* Pb2HfZrO6 (P4mm): PBEsol mean electron mass 0.32 m_e
* C15 TaV2, ε_[001] = +0.75%, uniaxial: PBE volume 15 Å³/atom; vs experiment: unstrained TaV2 (Fd-3m): volume = 15.29 Å³/atom (diffraction)
* rhombohedral BiCr2O6P (#146): r2SCAN (remark: not the ground state) net moment 0.6 μB/atom
* MnFePt6 (P4/mmm), +1.5% biaxial strain in the (100) plane, other dimensions held: PBEsol (remark: doubtful) density of states at the Fermi level 0.786 states/eV per atom, spin polarisation near the Fermi level 2.54 %
* orthorhombic Al2AuInP4 (#25), ε_[010] = -0.8%, uniaxial: PBEsol volume 22 Å³/atom
* KLaSn2O6 (Amm2): PBE lattice constant a 8.267 Å, lattice constant b 5.795 Å, lattice constant c 5.795 Å, density 6.118 g/cm³, mean distance to the nearest neighbour 2.209 Å, shortest distance from K to its first shell of neighbours 2.896 Å
* cubic cesium lead triiodide (#221), fixed CsPbBr3 cell: vdW-DF2 theoretical smallest direct gap 1.124 eV
* V3ReS8 (P-6m2), at 0.5 GPa: PBE+D3(BJ) lattice constant a 3.138 Å, lattice constant c 22.89 Å, density 5.066 g/cm³, mean distance to the nearest neighbour 2.351 Å, mean distance from the V site to its 6 nearest neighbours 2.340 Å
* Rb2WCl6 (Fm-3m), at 2 GPa: PBE density of states within about 0.2 eV of the Fermi level 1.159 states/eV per atom
* orthorhombic diruthenium phosphide (#62): PBEsol density of states within about 0.4 eV of the Fermi level 0.899 states/eV per atom
* rhombohedral Sb (R-3m), at 4 GPa: PBEsol volume 28 Å³/atom; vs experiment: Sb (R-3m) at ambient pressure: volume = 29.99 Å³/atom (78 K, diffraction)
* hexagonal AsAuCa (#194), +2% equibiaxial strain in (10-10): PBEsol lowest optical phonon at the zone centre (negative if imaginary) -29.10 cm⁻¹
* orthorhombic Ag3Fe3Ga2 (#47): MACE-MPA-0 (machine-learned potential) energy of formation 0.1 eV/atom
* InAlTe3 (P63/mmc): PET-OMat-S (machine-learned potential) volume 32 Å³/atom
* HfZr3O8 (P4/mmm): PBEsol theoretical smallest direct gap 3.356 eV
* tetragonal B2CoMn (#119): AM05 density of states within about 0.2 eV of the Fermi level 0.647 states/eV per atom, spin polarisation near the Fermi level 36.04 %, largest spin moment on one atom 1.494 μB